{"formula": "Ga4WMoSb2O16", "sg": "Immm, no. 71", "xc": "DFT (r2SCAN)", "remark": "doubtful: the cells may be in different spin or electronic states, so their differences needn't come from the stated change", "volume [Å³/atom]": 10.8}
{"formula": "YSc2GaC", "sg": "P4/mmm", "xc": "hybrid DFT (HSE06)", "volume [Å³/atom]": 19.5}
{"formula": "Ni3Zn3Ga", "sg": "R-3m", "xc": "DFT-PBEsol", "volume [Å³/atom]": 12.8}
{"formula": "Ni2Ti2GeSi", "sg": "Pmc21, no. 26", "xc": "DFT (r2SCAN)", "volume [Å³/atom]": 13.3}
{"formula": "Sn4AgAuNi2", "sg": "C2/m, no. 12", "xc": "hybrid DFT (HSE06)", "volume [Å³/atom]": 19.6}
{"formula": "Zr2SO3I4", "sg": "P1, no. 1", "xc": "HSE06+D3", "volume [Å³/atom]": 28.6}
{"formula": "SnSi7C2", "sg": "Cm", "xc": "DFT (r2SCAN)", "volume [Å³/atom]": 17.3}
{"formula": "Nb3Ta10", "sg": "P-1, no. 2", "xc": "PET-OMat-S (machine-learned potential)", "volume [Å³/atom]": 18.3}
{"formula": "Pt2GeSi2", "sg": "P21/m, no. 11", "xc": "PET-MAD-S 1.6 (machine-learned potential)", "volume [Å³/atom]": 17.0}
{"formula": "Ta2Pt2AlIn", "sg": "P-4m2", "xc": "DFT-PBEsol", "volume [Å³/atom]": 18.9}
{"formula": "Na5Cl4Br", "sg": "C2/m, no. 12", "xc": "hybrid DFT (HSE06)", "volume [Å³/atom]": 23.4}
{"formula": "RhAsTe", "sg": "P213", "xc": "DFT (r2SCAN)", "volume [Å³/atom]": 19.9}
{"formula": "Sn2Ni2Sb", "sg": "P21/m, no. 11", "xc": "PET-OMat-S (machine-learned potential)", "volume [Å³/atom]": 19.4}
{"formula": "Ni4PtFeMn4", "sg": "P4/m, no. 83", "xc": "PET-OMat-S (machine-learned potential)", "volume [Å³/atom]": 12.7}
{"formula": "GaCu2CaGe", "sg": "Imm2, no. 44", "xc": "DFT-PBEsol", "volume [Å³/atom]": 17.0}
{"formula": "NiCoGe", "sg": "P-62m, no. 189", "xc": "PET-OMat-S (machine-learned potential)", "volume [Å³/atom]": 11.9}
{"formula": "UFe2Si2", "sg": "I4/mmm", "xc": "DFT-PBEsol", "volume [Å³/atom]": 13.9}
{"formula": "Mg2Sr3BaS4Br4", "sg": "Amm2, no. 38", "xc": "hybrid DFT (HSE06)", "volume [Å³/atom]": 27.7}
{"formula": "Zn2CuTa", "sg": "Cmmm, no. 65", "xc": "HSE12s+SOC", "volume [Å³/atom]": 14.6}
{"formula": "SiO2", "sg": "R32, no. 155", "xc": "DFT (r2SCAN)", "volume [Å³/atom]": 16.0, "expt.": "SiO2 (P3221): volume = 12.58 Å³/atom (298 K, diffraction)"}
{"formula": "YS2", "sg": "P21/c, no. 14", "xc": "PET-MAD-S 1.6 (machine-learned potential)", "volume [Å³/atom]": 20.2}
{"formula": "Ag3Au4", "sg": "Immm, no. 71", "xc": "DFT-PBEsol", "volume [Å³/atom]": 16.8}
{"formula": "Ta8Au", "sg": "I4/mmm", "xc": "DFT-PBEsol", "volume [Å³/atom]": 17.5}
{"formula": "InSbTe2S", "sg": "Cm, no. 8", "xc": "DFT (LDA)", "volume [Å³/atom]": 28.2}
{"formula": "Hf3Ta2S2Se8", "sg": "Cm", "xc": "r2SCAN+D3(BJ)", "volume [Å³/atom]": 23.3}
{"formula": "Y8O3N3", "sg": "C222, no. 21", "xc": "DFT-PBEsol", "remark": "doubtful: it relaxed to a cell whose proportions differ from the given one's by over 8%", "volume [Å³/atom]": 16.1}
{"formula": "SnAg8", "sg": "I4/mmm, no. 139", "xc": "MS-B86bl", "volume [Å³/atom]": 17.8}
{"formula": "MnFe", "sg": "P-6m2", "xc": "MEAM (force field)", "volume [Å³/atom]": 12.0}
{"formula": "InTlYRbI6", "sg": "R3, no. 146", "xc": "PET-MAD-S 1.6 (machine-learned potential)", "volume [Å³/atom]": 48.5}
{"formula": "YSc4Pd5", "sg": "P4/mmm", "xc": "DFT (r2SCAN)", "volume [Å³/atom]": 18.6}
{"formula": "Mg2BaGe2", "sg": "I4/mmm, no. 139", "xc": "rVV10", "volume [Å³/atom]": 25.5, "expt.": "volume = 24.71 Å³/atom (diffraction)"}
{"formula": "Nb2Se8ICl", "sg": "P1, no. 1", "xc": "r2SCAN+D3(BJ)", "volume [Å³/atom]": 25.5}